DFT results

Compound & Space group & Case & Theory & Remark & Result & lab value \\
\hline
LaYScGaC & Pmmm & -1.6% biaxial strain in the (001) plane & r²SCAN & - & density of states within about 0.4 eV of the Fermi level 0.439 states/eV per atom; energy relative to the unstrained cell 6.135 meV/atom; mean in-plane stress, positive in tension -2.563 GPa & - \\
Ga2Mg2O5 & No. 194 & - & PBEsol & doubtful & hole mass (harmonic mean over directions) 1.784 m_e & - \\
stannite-type SnHgCu2Se4 & - & (001) biaxial strain, ε = -1% & AM05 & - & energy relative to the unstrained cell 0.875 meV/atom; mean in-plane stress, positive in tension -0.556 GPa & - \\
Ge10SiC & No. 8 & - & PBEsol & - & calculated band gap 0.00 eV & - \\
InCu2TlCl6 & No. 148 & - & HSE06 & - & lattice constant a 6.738 Å; lattice constant c 21.77 Å; density 3.835 g/cm³; mean distance to the nearest neighbour 2.387 Å; shortest distance from Cl to its first shell of neighbours 2.259 Å; longest distance from Cl to its first shell of neighbours 2.259 Å & - \\
Mo3CAs & No. 63 & (001) biaxial strain, ε = +0.5% & MACE-MPA-0 (machine-learned potential) & - & energy relative to the unstrained cell 0.596 meV/atom; mean in-plane stress, positive in tension 1.310 GPa & - \\
Ta2Mg2O7 & No. 12 & [100] axis strained by -1.5%, remaining dimensions unchanged & r²SCAN & - & mean distance to the nearest neighbour 1.890 Å; shortest distance from Mg to its first shell of neighbours 1.995 Å; longest distance from Mg to its first shell of neighbours 2.246 Å & - \\
Pt2Nb & No. 71 & - & SevenNet-0 (machine-learned potential) & - & volume 16.3 Å³/atom & volume = 15.60 Å³/atom (diffraction) \\
PtIrMnTi & No. 47 & - & LDA & - & energy of formation -0.60 eV/atom & - \\
PdRh & No. 141 & +3% strain applied along the [001] axis & LDA & - & density of states within about 0.2 eV of the Fermi level 1.828 states/eV per atom; mean Fermi velocity 2.948 10⁵ m/s & - \\
LuYN2 & No. 164 & P = 4 GPa & HSE06 & - & onset of strong absorption (10 per μm) 1.730 eV; reflectance at 589 nm 28.47 %; refractive index at 589 nm 2.941; refractive index at 193 nm 2.442; extinction coefficient at 193 nm 0.894 & - \\
Zn2RbI5 & No. 5 & - & SOGGA & - & energy of formation -0.95 eV/atom & - \\